Simulation summary

Task: estimate the HSEsol+SOC result for ZnFr2F4 (I4/mmm) (remark: without LO-TO splitting).
Answer: top zone-centre optical mode 407 cm⁻¹

Q: What does SevenNet-l3i5 (machine-learned potential) give for BiAgOTe (P4/nmm) (+1.5% shear strain between [001] and [110]) (remark: doubtful: the differences between the cells may be largely numerical noise or rounding; without LO-TO splitting)?
A: The top zone-centre optical mode is 354 cm⁻¹.

Task: estimate the GGA-PBEsol result for TaMo2 (P4/mmm).
Answer: ΔH_f -0.15 eV per atom

Q: What does HSEsol give for BaCaZn2Si2 (P-3m1)?
A: The wavenumber of the lowest-lying optical phonon at the Brillouin zone centre (negative if imaginary) is 87.07 cm⁻¹.

Q: What does r²SCAN+D3(BJ)-ATM give for Au2BaSiSe2Te2 (C2)?
A: The calculated band-gap energy is 0.91 eV.

Task: estimate the WC result for GaNiFeMn (F-43m) (at 2.5 GPa).
Answer: magnetic moment per atom 1.00 μ_B/atom
In experiments on GaNiFeMn (F-43m) at ambient pressure, the saturation moment per atom is 0.8625 μB (5 K, SQUID magnetometry).

Q: What does PET-OMAD-S (machine-learned potential) give for HfTi2CN2 (I4/mmm)?
A: The elastic modulus C44 is 135.3 GPa, the ν_H is 0.232, the isotropic aggregate V_P is 7.554 km/s, the transverse elastic wave velocity in the polycrystal is 4.463 km/s and the Debye temperature derived from elastic moduli is 675.4 K.

Q: What does PET-MAD-S 1.6 (machine-learned potential) give for InCu3 (I4/mmm)?
A: The ΔH_f is 0.02 eV per atom.

Task: estimate the HSE06+BSE result for Zn2CaSrCl8 (I-4) (+5.4% shear strain between [001] and [110]).
Answer: exciton binding energy (lowest direct state) 0.675 eV, lowest bright exciton energy 5.261 eV and index of refraction n at a wavelength of 589 nm accounting for electron-hole attraction 1.908

Q: What does SevenNet-l3i5 (machine-learned potential) give for NbTa2Na3O9 (Cmmm)?
A: The wavenumber of the lowest-lying optical phonon at the Brillouin zone centre (negative if imaginary) is -126.7 cm⁻¹.

Q: What does r²SCAN+rVV10+SOC give for Al2W (Cmcm) (at 6 GPa)?
A: The volume is 14.4 Å^3/atom.

Task: estimate the r²SCAN result for Sc3S4 (I4/mmm).
Answer: electronic DOS in a window of about ±0.2 eV centered on the Fermi energy 0.274 states/eV per atom

Task: estimate the PET-OMat-S (machine-learned potential) result for GaRh2Zr (I4/mmm).
Answer: incompressibility 179 GPa

Q: What does MACE-MPA-0 (machine-learned potential) give for Ni3LaSi (P4mm)?
A: The volume is 16.0 Å^3/atom.

Q: What does r²SCAN give for Zn2Pb3S2Se3 (R3m) (remark: without LO-TO splitting)?
A: The top zone-centre optical mode is 254 cm⁻¹.

Q: What does rVV10 give for SnAg2MgS4 (P-42m) (-2% biaxial strain in the (001) plane)?
A: The total energy per atom referenced to zero strain is 2.832 meV per atom and the mean in-plane stress (negative in compression) is -0.944 GPa.